formula	space group	case	measured	functional	remark	result
intermetallic Fe2Pd6Ag	C2/m	-	-	EAM (force field)	without LO-TO splitting	maximum zone-center phonon frequency (no LO-TO splitting) 218 cm-1
intermetallic Mg6Pd2Zn	P-3m1	Ag_Mg (next to 3 Mg, 3 Pd and 1 Zn), site fraction 1/24	-	HSE06	doubtful: the cell, or its vacuum, may be too small for this result	ΔE_sub 0.0 eV
titanium iridium cobalt silicide TiIrCoSi	F-43m	(110) surface, 10.4 Å thick layer	-	r²SCAN	not the ground state	net spin moment 0.3 μB per atom
intermetallic CaRuPd2Ga4	R-3m	V_Ca[0], simulation box of 32 atoms	-	rev-vdW-DF2	-	average DOS within approximately ±0.4 eV of the Fermi level 0.409 states/eV per atom
angelellite (Fe4As2O11)	P-1	-	ordered moment = 3.34 μB (for Fe, neutron powder diffraction)	GGA-PBEsol	not the ground state	average DOS within approximately ±0.4 eV of the Fermi level 0.504 states/eV per atom; spin polarization ratio near the Fermi energy -46.16 %; maximum local spin moment 3.910 μB
intermetallic W7Mo	R-3m	V_Mo[0], 32-atom simulation cell, Mo-rich chemical potentials	-	N12	doubtful: it includes the strain energy of another functional's geometry	formation energy E_f 3.5 eV
Ga6AlP6As	R3m	P_Ga[0] (site 5 of 6), supercell size: 42 atoms, reference: pure elements	-	vdW-DF2	doubtful: it includes the strain energy of another functional's geometry	formation energy E_f 2.8 eV
intermetallic Hf2Ni4ZnAl(10-10) slab	P-3m1	10.5 Å thick layer	-	GGA-PBEsol	-	theoretical VBM–CBM gap 0.0 eV
magnesium beryllium phosphide MgBe2P2	P-3m1	(10-11) surface, 14.0 Å thick layer	-	GW (G₀W₀@PBEsol)	-	theoretical minimum vertical band gap 2.507 eV
C15 TaV2	-	Au_V, site fraction 1/16	-	OFR2	-	average DOS within approximately ±0.4 eV of the Fermi level 0.769 states/eV per atom
Ge4SSe3	Cmc2_1	-	-	LDA	doubtful: it includes the strain energy of another functional's geometry	E_form -0.2 eV/atom
AgHg2AlS4	I-42m	Sb substituting for Hg, 1 in 8	-	GGA-PBEsol	-	ΔE_sub 1.6 eV
scandium osmium germanide ScOsGe	P-62m	(10-10) surface, 6.0 Å thick layer	-	r²SCAN+SOC	doubtful: it includes the strain energy of another functional's geometry	surface energy γ 2.3 J/m2
Y6PtTe3S2	C2/m	Br_S, site fraction 1/8	-	GGA-PBEsol	-	average DOS within approximately ±0.4 eV of the Fermi level 0.476 states/eV per atom
Ba2CN2Br2(010) slab	C2/m	11.5 Å thick layer	-	HSEsol	doubtful: it includes the strain energy of another functional's geometry	surface energy γ 0.3 J/m2
HfTa2Ge2	P4/mbm	-	-	GGA-PBEsol	-	single-crystal elastic constant C33 292.9 GPa; single-crystal elastic constant C44 122.2 GPa; highest Γ-point phonon frequency of the simulation cell 277.1 cm-1; VRH Poisson's ratio 0.257; speed of sound (longitudinal, polycrystalline) 4.937 km s⁻¹; transverse elastic wave velocity in the polycrystal 2.825 km s⁻¹